Calculated properties

r2SCAN gives Ba$_{2}$InOsO$_{6}$ [Fm$\bar{3}$m] a magnetization of 0.00 T and a magnetic energy difference ΔE = E$_{other}$ − E$_{FM}$ (lowest-energy other order) of -33 meV per magnetic atom. r²SCAN+rVV10 predicts that WOCl$_{2}$ [C2/m] has a mean atomic volume of 18.9 Å³ per atom. PBE predicts that CeNi$_{2}$Bi$_{2}$ [C2/m] has a formation energy per atom of -0.31 eV/atom. r2SCAN gives Na$_{2}$SiO$_{3}$ [Cmc2$_{1}$] a formation energy per atom of -2.56 eV/atom. In the lab, it shows a formation enthalpy of -1554.9 kJ/mol, or -2.6859 eV/atom (298 K). a study of an altermagnet's splitting in HSE06 (with r²SCAN's k-mesh correction) gives MnH2 [P4_12_12] an average altermagnetic spin splitting (HSE06) of 0.011 eV. r2SCAN predicts that CuZnO(PO$_{4}$) [C2/m] has a formation energy per atom of -1.64 eV/atom. HSE06 gives BaCa$_{2}$MgSi$_{2}$O$_{8}$ [P$\bar{3}$] a formation energy per atom of -3.10 eV/atom. r²SCAN+rVV10 predicts that As4TeSe5 [P1] has a total magnetic moment per atom of 0.00 μB/atom. PBEsol predicts that K4(CO3)(O2) [P21] has a calculated minimum direct band gap of 2.00 eV. PBE gives VCrH [P4/nmm] a K$_{0}$ of 211 GPa. PBE predicts that CrV$_{4}$N$_{5}$ [Amm2] has a total magnetic moment per atom of 0.00 μB/atom. r2SCAN predicts that CsCrO2 [I-4] has a ρ of 4.97 g cm⁻³, an energy relative to competing phases of 140 meV atom⁻¹ and a cohesive energy of 4.35 eV/atom. PBE predicts that CrCl$_{3}$ [R$\bar{3}$] has a calculated minimum direct band gap of 1.74 eV. Experiment gives CrCl3 (monoclinic layered, C2/m) an optical gap of 3.1 eV (optical transmission). r2SCAN gives CaCo$_{2}$RhB$_{2}$ [Cmmm] a largest site-resolved magnetic moment of 0.48 μB, a magnetization of 0.00 T, an abs(P(E$_{F}$)) of 0.0 % and a magnetic energy difference ΔE = E$_{other}$ − E$_{FM}$ (lowest-energy other order) of -9 meV per magnetic atom. r2SCAN predicts that Li$_{4}$Mg$_{4}$Ge$_{3}$ [P$\bar{3}$m1] has a mean atomic volume of 17.8 Å³ per atom. r2SCAN predicts that LaHg [Cmcm] has a total magnetic moment per atom of 0.18 μB/atom. r²SCAN+rVV10 fit to orders, Monte Carlo gives MnS [P6$_{3}$/mmc] a Néel point from a spin-model fit to magnetic orders of 595 K. As measured, MnS (Fm-3m) has a Néel temperature of 160 K (fcc magnetic ion lattice). r²SCAN+U predicts that ZnCo(PO4)(OH) [P-1] has a total magnetic moment per atom of 0.00 μB/atom. r2SCAN gives Mn$_{4}$FeGe [C2/m] a ρ of 7.19 g cm⁻³, a cohesive energy of 3.66 eV/atom and a density of states at the Fermi level of 0.553 per eV per atom. r2SCAN predicts that Co4BP [P-6] has a mean atomic volume of 9.7 Å³ per atom. r2SCAN gives UTa2NbC4 [R-3m] (remark: the magnetic order is undecided) a largest site-resolved magnetic moment of 1.08 μB, a magnetization of 0.16 T, an abs(P(E$_{F}$)) of 29 % and a magnetic energy difference ΔE = E$_{other}$ − E$_{FM}$ (lowest-energy other order) of 2 meV per magnetic atom. PBEsol+DMFT at 600 K, paramagnetic predicts that NaNi$_{2}$O$_{4}$ [P2/m] has a DMFT mass enhancement of 3.4, a γ per formula unit (DMFT) of 36.0 mJ/(mol K²), a max. local √⟨m_z²⟩ (DMFT) of 1.37 μB, a max. long-lived local moment m$_{z}$ (DMFT, PM phase) of 1.0 μB and a PM-state E$_{gap}$ (DMFT) of 0.0 eV. r²SCAN+rVV10 gives scheelite-type BaWO$_{4}$ a formation energy per atom of -2.90 eV/atom. In the lab, it shows a formation enthalpy of -2.942 eV/atom (298 K). PBEsol gives Na$_{2}$SnS$_{3}$ [C2/m] a total magnetic moment per atom of 0.00 μB/atom. r2SCAN predicts that NbAl$_{4}$C$_{4}$ [R3m] (NSP calculation) has a formation energy per atom of -0.22 eV/atom. r2SCAN gives La3Sn4 [Cmcm] a mean atomic volume of 31.3 Å³ per atom. HSEsol predicts that TlBi$_{2}$Br$_{7}$ [P$\bar{1}$] has a calculated minimum direct band gap of 3.57 eV, a bandgap calculated with spin–orbit coupling (SOC) of 2.69 eV, a ρ of 5.76 g cm⁻³ and an energy relative to competing phases of 12 meV atom⁻¹. r2SCAN predicts that LiBeAs [P63mc] has a ρ of 3.76 g cm⁻³, an energy relative to competing phases of 28 meV atom⁻¹ and a cohesive energy of 3.30 eV/atom. In experiments on LiBeAs (ZrSiS type, P4/nmm), the density is 3.41 g/cm³ (single crystal). r2SCAN gives Ba$_{2}$PtH$_{2}$ [I4/mmm] a ρ of 6.81 g cm⁻³, an energy relative to competing phases of 99 meV atom⁻¹ and a cohesive energy of 3.53 eV/atom. HSE06 gives BaCaAlF$_{7}$ [C2/m] a calculated VBM–CBM gap of 9.58 eV. r²SCAN+rVV10 predicts that BaBi2O4Cl [P4/mmm] has a mean atomic volume of 18.7 Å³ per atom. r²SCAN+rVV10 predicts that LiSrP [P6$_{3}$/mmc] has a ρ of 3.16 g cm⁻³, an energy relative to competing phases of -72 meV atom⁻¹ and a cohesive energy of 3.53 eV/atom.